Computed values

[PET-OMat-S (machine-learned potential)] C3 N3 Nb5 Ta1 (P3m1): bulk modulus B0 = 290 GPa
[DFT-r2SCAN] Al4 Co1 Cu2 Pt1 (P4mm) (remark: doubtful: it relaxed to a cell whose proportions differ from the given one's by over 8%): E_f = -0.50 eV/atom
[GFN1-xTB (tight binding)] Al1 B5 N6 (P3m1), (10-10)-plane biaxial strain: -2.4%: cell volume per atom = 6.5 A^3/atom
[PET-OMAD-S (machine-learned potential)] La2 Mo1 O6 (I-42m), at p = 12 GPa: cell volume per atom = 15.1 A^3/atom [lab value: La2 Mo1 O6 (I-42m) at ambient pressure: volume 14.85 Å³/atom (diffraction)]
[DFT-HSE06] Zn6Hg2S6TeSe (Imm2), -1.6% biaxial strain in the (001) plane: cell volume per atom = 22.5 A^3/atom
[HSE06+D3] Br4 C6 O6 Ru2 (C2/m), under +3.6% shear between [100] and [010]: effective mass of electrons = 3.38 m₀
[DFT-r2SCAN] Cu2 Ga2 La3 (C2/m): cell volume per atom = 24.9 A^3/atom
[SCAN+rVV10] PtNi3 (I4/mmm), spins ferromagnetic (remark: doubtful: it includes the strain energy of another functional's geometry): E_f = -0.13 eV/atom
[r2SCAN+rVV10] Sn1 Te2 (P63mc): ρ_calc = 6.496 g cm⁻³, average distance from each atom to its closest neighbor = 2.969 Å, lattice constant a = 4.159 Å, c-axis length = 12.76 Å, Sn-site bond length averaged over the 6 nearest neighbours = 2.971 Å
[optB88-vdW] Fe2 Mn5 Ni3 (P4/mmm) (remark: doubtful: it includes the strain energy of another functional's geometry): E_f = 0.07 eV/atom
[DFT-r2SCAN] Pd4 W1 (R-3m): bulk modulus B0 = 209 GPa
[DFT-r2SCAN] Al5 Co4 Nb1 (P4/mmm) (remark: doubtful: it includes the strain energy of another functional's geometry): E_f = -0.53 eV/atom
[DFT-HSE06] YCuO3 (R-3c): cell volume per atom = 10.6 A^3/atom
[r2SCAN+D3(BJ)] Cl5 Na2 Sb1 Sc2 (I4/mmm), at p = 1 GPa: cell volume per atom = 24.5 A^3/atom
[DFT-r2SCAN] Au7 Ni2 (P-31m), under uniaxial strain of -1% in the [1-100] direction: mean strain normal to the load axis = 0.420 %
[PET-OMat-S+D3(BJ) (machine-learned potential)] C4H8N10O8 (P-1), at p = 3 GPa: lowest optical phonon frequency at Γ (imaginary shown as negative) = 80.23 cm⁻¹